Computed values

We ran DFT-PBEsol on In2S3 (R-3c) and found that its m_h* (harmonic average over directions) is 0.672 m_e.

When tetragonal CsNa2AsSe4 (I-42m, No. 121) (on the lattice of CsNa2SbSe4) is calculated with RS-DDH, the calculated E_g (direct) is 2.819 eV.

We ran SevenNet-0 (machine-learned potential) on rhombohedral Mo5Al2 intermetallic (R-3m, No. 166) and found that its atomic volume is 15.6 Å³/atom.

We ran AM05 on tetragonal Rh5Co intermetallic (P4/mmm, No. 123) and found that its DOS near E_F (about ±0.4 eV) is 1.406 states/eV per atom and its maximum spin magnetic moment on a single atom is 1.561 μB.

We ran r²SCAN+SOC on rhombohedral Pd3Ni3Ag2AuSn6 (R3, No. 146) (+2% biaxial strain in the (10-10) plane, other dimensions held) and found that its DOS near E_F (about ±0.4 eV) is 0.354 states/eV per atom.

We ran DFT-r2SCAN on rhombohedral Nb7Ni intermetallic (R-3m, No. 166) (+0.5% uniaxial strain along [11-20]) and found that its atomic volume is 17.1 Å³/atom.

Experiment gives SrRuO3 (Pnma) at ambient pressure a volume of 12.08 Å³/atom (diffraction). When tetragonal perovskite SrRuO3 (I4/mcm, No. 140) (at 1.5 GPa) is calculated with DFT-PBEsol, the atomic volume is 11.8 Å³/atom.

When MnIr2Si (Fm-3m) is calculated with DFT-PBEsol, the softest optical mode frequency at q = 0 (negative if unstable) is 136.2 cm^-1.

We ran DD-r²SCANH on rhombohedral scandium molybdenum oxide (Sc6MoO12) (R-3, No. 148) and found that its calculated E_g (direct) is 4.275 eV.

We ran vdW-DF2 on tetragonal CuAsN2 (I-42d, No. 122) (on the lattice of CuPN2) and found that its incompressibility is 270 GPa.

Experimentally, C2H8N6NiS2 (P21/c) has a volume of 10.35 Å³/atom (293 K, diffraction). When monoclinic C2H8N6NiS2 (P2_1/c, No. 14) is calculated with rVV10, the atomic volume is 10.0 Å³/atom.

When M'-type YTaO4 is calculated with DFT-r2SCAN, the electron effective mass m* is 1.71 m_e.